Simulation summary

With r²SCAN, we obtain for a B substitutional on Te (site 2 of 2) in ScTe (P6₃/mmc) (substituted fraction x = 1/16) a density of states N(E) averaged over approximately E_F ± 0.4 eV of 0.613 states/eV per atom.
With PET-OMAD-S (machine-learned potential), we obtain for a neutral Pd vacancy in Pt₄Pd₄Bi (I4/mmm) (27-atom supercell, referenced to the pure elements) a defect formation enthalpy ΔH_f of 0.97 eV.
Calculations on a S substitutional on Se (site 3 of 8) in Zr₂SnPtSe₈ (P3m1) (substituted fraction x = 1/32) with rVV10 yield a density of states N(E) averaged over approximately E_F ± 0.4 eV of 0.183 states/eV per atom.
Calculations on a Se substitutional on O (next to 1 Te) in gamma-TeO₂ (substituted fraction x = 1/16) with r2SCAN0 yield a calculated largest spacing between adjacent energy levels near the Fermi level of 4.472 eV and a calculated energy gap between occupied and unoccupied states of 4.472 eV. Measurements on undoped TeO2 (P41212) find a band gap of 3.58 eV (powder, 295 K, diffuse reflectance).
Calculations on Ta substituting for W in CaWO4 (C2/c) (1 in 4) with r²SCAN yield an a-axis length of 7.425 Å, a length of lattice vector b of 11.26 Å, a lattice parameter c of 5.250 Å, an average nearest-neighbor distance at the 4-coordinate dopant site of 1.868 Å and a ΔV/V (per-atom volumes) of -0.272 %.
Calculations on a neutral native S interstitial in Rh₃S₈ (R-3) (in the rhodium-rich limit, using a cell of 33 atoms) with HSE (remark: doubtful: it includes the strain energy of another functional's geometry) yield a defect formation enthalpy ΔH_f of 4.27 eV.
Calculations on a N substitutional on B in Ta₅GaB₂ (Fmmm) (substituted fraction x = 1/8) with GGA-PBEsol yield an energy of substitution of 0.41 eV.
Calculations on a neutral native Ag interstitial in LiCa₂AgCl₆ (R3) (30-atom supercell, referenced to the pure elements) with r²SCAN (remark: doubtful: the cell isn't fully relaxed) yield a defect formation enthalpy ΔH_f of 2.74 eV.
Calculations on a Ti substitutional on Np in NpH₂ (Fm-3m) (substituted fraction x = 1/8) with GGA-PBEsol (remark: not the ground state) yield a density of states N(E) averaged over approximately E_F ± 0.4 eV of 1.303 states/eV per atom, a spin polarisation in the vicinity of the Fermi level of 74.52 %, a total spin moment m_s of the cell of 26.65 Bohr magnetons and a maximum local spin moment of 2.857 Bohr magnetons.
Calculations on the (010) surface of IrP₂ (P2₁/c) (11.6 Å slab) with rev-vdW-DF2 yield an electron affinity (EA) of 5.27 eV.
With GGA-PBEsol, we obtain for the (001) surface of TaNb2O6 (P42/mnm) (8.7 Å film) a work function φ of 3.35 eV.
Calculations on the (11-20) surface of Y₃PdAg₂ (P-3m1) (10.0 Å slab) with HSE yield a work function φ of 3.19 eV.
With GGA-PBEsol, we obtain for a (11-20) film of HfZrBiSb (with a thickness of about 10 Å) an a-axis length of 7.113 Å, a length of lattice vector b of 13.51 Å, a mean distance to the closest neighbouring atom of 2.814 Å and a thickness t measured between outermost atomic centres of 8.766 Å.
With r2SCAN+rVV10, we obtain for PtNi₂Te₃Se₂S (P1) a calculated band gap of 0.00 eV.
With DFT-LDA, we obtain for Mg₂Y₄MnCrB₂ (I4/mmm) a net magnetic moment μ of 0.44 μB/atom.
Calculations on the (001) surface of bromargyrite (AgBr) (14.2 Å slab) with PET-MAD-S 1.6 (machine-learned potential) yield a surface energy γ of 0.19 J/m2.
Calculations on Nb5TaGe4 (P4/m) with r²SCAN (remark: doubtful: the average over energy may be far from the value at the Fermi level itself, and can even change the other way) yield a density of states N(E) averaged over approximately E_F ± 0.4 eV of 0.523 states/eV per atom.
Calculations on the (100) surface of Nb₆VPd (I4/mmm) (6.9 Å slab) with GGA-PBEsol yield a density of states N(E) averaged over approximately E_F ± 0.2 eV of 1.234 states/eV per atom.
Calculations on a Sb substitutional on P (site 3 of 3) in Al₄NP₃ (R3m) (substituted fraction x = 1/12) with r2SCAN-L (remark: doubtful: it includes the strain energy of another functional's geometry) yield an energy of substitution of 2.22 eV.
With HSE, we obtain for a Ga substitutional on Sn in SnSi₅C₆ (Pmm2) (substituted fraction x = 1/6) (remark: doubtful: it includes the strain energy of another functional's geometry) an energy of substitution of -0.20 eV.
With GGA-PBEsol, we obtain for Pd₇Cu₄Ga (P-3m1) a formation enthalpy of -0.21 eV/atom.
Calculations on La₂Lu₄IrTe₂ (Amm2) with GGA-PBEsol yield a density of states N(E) averaged over approximately E_F ± 0.4 eV of 0.842 states/eV per atom and a highest Γ-point phonon frequency of the simulation cell of 150.4 cm⁻¹.
Calculations on a Ga substitutional on Au in Pt₃Au (Cmmm) (substituted fraction x = 1/8) with GGA-PBEsol yield a density of states N(E) averaged over approximately E_F ± 0.4 eV of 1.042 states/eV per atom.
Calculations on a neutral Pd vacancy in RhPdCuIn (F-43m) (32-atom cell, from the pure elements) with MACE-MPA-0 (machine-learned potential) yield a defect formation enthalpy ΔH_f of 1.15 eV.
Calculations on SnPb₂Cd₂S₅ (Cm) with r²SCAN yield a formation enthalpy of -0.62 eV/atom.
With HSE, we obtain for a neutral native Cs interstitial in CsSrF₃ (P4/mbm) (simulation box of 30 atoms) a calculated largest spacing between adjacent energy levels near the Fermi level of 7.507 eV and a calculated energy gap between occupied and unoccupied states of 0.000 eV.
Calculations on Li2Bi2SeS (Pm) with SOGGA yield an E_mix (ref. LiBiS and LiBiSe, both P21/m) of -0.214 meV atom⁻¹.
Calculations on Ba₃Pd₇Ag₂ (C2/m) with HSE yield a density of states N(E) averaged over approximately E_F ± 0.4 eV of 0.171 states/eV per atom.
With r2SCAN+rVV10, we obtain for a Ta substitutional on Sr in Sr₂Pd₃ (C2/c) (substituted fraction x = 1/12) a density of states N(E) averaged over approximately E_F ± 0.4 eV of 0.401 states/eV per atom.
Calculations on ordered Ba₂Sr₀.₇₅Ca₀.₂₅NBi (I4/mmm) with r²SCAN yield a D_calc of 5.956 g/cm³, a mean distance to the closest neighbouring atom of 2.896 Å, an a-axis length of 11.07 Å, a lattice parameter c of 10.44 Å, an average bond length from Sr to its 2 closest atoms of 2.659 Å and an average bond length from Ca to its 2 closest atoms of 2.462 Å.
Calculations on Ta₂Pt₄Ni₃ (C2/m) with EAM (force field) (remark: without LO-TO splitting) yield a highest Γ-point phonon frequency of 224 cm⁻¹.
With DFT-LDA, we obtain for ordered MoAs₀.₂₅P₁.₇₅ (P1) (remark: doubtful: it includes the strain energy of another functional's geometry) a formation enthalpy of -0.59 eV/atom.